Calculated properties

formula  space group  system  measured  theory  calculated E_g [eV]
Al2RhTi  I4/mmm  -  -  WC  0.0
BiInS6Sb2  R3m  external pressure of 2 GPa  -  HSE03  0.6
indium(III) nitride  F-43m  -  band gap 0.61 eV (zincblende, direct)  HSE06 hybrid DFT  0.2
kesterite-type Cu2HgSe4Sn  -  +2% equibiaxial strain in (001), other strain components zero  unstrained Cu2HgSe4Sn (stannite, I-42m): band gap 0.17 eV (300 K, direct)  r2SCAN meta-GGA  0.0
10H-SiC  P3m1  at 10 GPa  SiC (4H, P63mc) at ambient pressure: band gap 3.3 eV (approximate)  PBE0@PBE  3.6
ScCu  Pm-3m  on the lattice of ScAg  unstrained ScCu (CsCl type, Pm-3m): band gap 0 eV (a metal, no gap)  DFT (PBEsol)  0.0
Al2LuO6Y  P-3m1  +1% isotropic strain within the (10-10) plane  -  PBE0@PBE  6.1
TlYS2  R-3m  -  -  r2SCANh  2.2
AsIn3Sb2  Cm  P1 site ordering, fraction of unlike pairs = 50%  -  DFT (PBE)  0.0
magnesium sulphide  Fm-3m  in the MgSe lattice  -  GW (G0W0 from PBE)  3.7
corundum-type vanadium trioxide  R-3c  +3% strain applied along the [0001] axis  unstrained V2O3 (C2/c): band gap 0.6 eV (at an unstated temperature)  r2SCAN meta-GGA  0.0
diamond cubic Si  Fd-3m  -  band gap 1.12 eV (diamond cubic, 300 K, absorptance spectroscopy with Tauc analysis)  MS2  1.1